Calculated properties

Cu7Au5 (space group P4/mmm) | r²SCAN | volume 14 Å³/atom
beta-CaCr2O4 | r²SCAN | calculated band-gap energy 2.8 eV
Cu2InBSe4 (space group I-4) | an optimally tuned hybrid with spin-orbit coupling | calculated band-gap energy 1.7 eV
NbSb3O8 (space group P1) | HSE | volume 13 Å³/atom
Ta2V3C4 (space group C2/m), interstitial S | r²SCAN | single-atom sulfur binding energy in the host -1.45 eV | volume change on inserting one S atom 16.4 Å³ | change in total cell magnetisation on addition of one sulfur atom 0.00 μB
Li2Ni3MnO6 (space group C2) | r2SCAN+U | compression modulus 162 GPa
SrMn2F6 (space group P-31m), (11-22) surface plane | r2SCAN+U | surface energy σ 0.5 J m⁻²
fluorite-type SrBr2 | r²SCAN | volume 34 Å³/atom [expt.: SrBr2 (P4/n): volume = 32.22 Å³/atom (diffraction)]
Au2Ga (space group Cmc21) | r²SCAN | calculated band-gap energy 0.0 eV
MgGa2GeN4 (space group Pmn21), (110) surface | r²SCAN | surface energy σ 1.7 J m⁻²
Ca3Al2O6 (space group I4/mmm), (001) surface | r²SCAN | ionization potential (IP) 4.4 eV
AgCu7P8N16 (space group I-4) | GGA-PBEsol | volume 10 Å³/atom